Computed values

Fr2Te [Fm-3m] was studied in r2SCAN+rVV10, where its volume equals 60.8 A^3/atom. BaFeTe3 [P42/m] was studied in r2SCAN meta-GGA, where its volume equals 34.3 A^3/atom. magnesium selenide [Fddd] (spin-unpolarized) was studied in r2SCAN meta-GGA, where its volume equals 32.3 A^3/atom. Bi2WO6 [Fmm2] was studied in r2SCAN+rVV10, where its formation energy equals -1.89 eV atom⁻¹. In experiments on Bi2WO6 (Pca21), the formation enthalpy is -1441 kJ/mol (oxide-melt solution calorimetry). In2SbSe5 [Pm] (spin-unpolarized) was studied in r2SCAN+rVV10, where its formation energy equals -0.48 eV atom⁻¹. Within r2SCAN meta-GGA, PdTe [R3m] is found to have a volume of 22.7 A^3/atom. In the lab, PdTe (P63/mmc) shows a volume of 21.17 Å³/atom (diffraction). Within r2SCAN meta-GGA, the (111) cubic lutetium pyrogermanate surface (remark: may be polar) is found to have a surface formation energy of 1.83 J/m². Within r2SCAN meta-GGA, palladium dioxide [P4_2/mnm] (spin-unpolarized) is found to have a formation energy of -0.40 eV atom⁻¹. Y6B [Pmma] was studied in r2SCAN meta-GGA, where its ρ equals 4.42 g/cc, its E_compound − E_competing phases equals 21 meV atom⁻¹, its cohesive energy E_c equals 4.53 eV atom⁻¹ and its density of states at the Fermi level equals 0.76 per eV per atom. Na2Ti3Cl8 [R3m] (no spin) was studied in r2SCANh, where its computed electronic band gap equals 1.37 eV. Mn2Co3Si [Cmmm] was studied in r2SCAN meta-GGA, where its net magnetization equals 1.52 μB/atom. Within r2SCAN meta-GGA, the (010) Ba2ZnSb2 surface [Ibam] is found to have an E_vac − E_VBM of 2.94 eV. Within r2SCAN meta-GGA, NbFe6Ga3Al2 [P2/m] is found to have a formation energy of -0.11 eV atom⁻¹. Within r2SCAN meta-GGA, Zr4MnRuO [F-43m] is found to have a site magnetic moment (max.) of 3.28 μB, a magnetisation μ_0M of 0.00 T, a Fermi-level spin polarization magnitude of 0.00 % and a ferromagnetic stabilization energy relative to the lowest competing magnetic order of -65 meV per magnetic atom. Within r2SCAN meta-GGA, Ni3Ga2Ge [P6/mmm] is found to have a volume of 13.8 A^3/atom. Co2Fe6VO8(PO4)3 [C2] was studied in r2SCAN+U, where its G-modulus equals 64 GPa and its E-modulus equals 167 GPa. FeCo8Ir3B4 [Pm] was studied in r2SCAN meta-GGA, where its computed electronic band gap equals 0.00 eV. Within r2SCAN+U+rVV10, Nb2VO7 [P4/mmm] is found to have a site magnetic moment (max.) of 0.69 μB, a magnetisation μ_0M of 0.00 T and a ferromagnetic stabilization energy relative to the lowest competing magnetic order of -48 meV per magnetic atom. Within HSE06 hybrid DFT, In3Al5As8 [Pm] is found to have a volume of 24.8 A^3/atom. Within r2SCAN meta-GGA, Ni2CoTe2 [R-3m] is found to have a site magnetic moment (max.) of 1.58 μB, a magnetisation μ_0M of 0.00 T and a Fermi-level spin polarization magnitude of 0.00 %. Within r2SCAN meta-GGA, ReRuOsIr [Amm2] is found to have a formation energy of -0.17 eV atom⁻¹. Within r2SCAN+U, Fe2GaVO6 [P2_1/m] is found to have a net magnetization of 0.20 μB/atom. Within r2SCAN+rVV10, Tl5Te2I [I4/mcm] is found to have a net magnetization of 0.00 μB/atom. V2ZnSi3 [P1] was studied in r2SCAN meta-GGA, where its formation energy equals -0.36 eV atom⁻¹.